Pt₃Ta (Pmmn) by PET-OMat-S (machine-learned potential) → average volume per atom 15.9 Å^3/atom [experiment: volume 15.39 Å³/atom (diffraction)]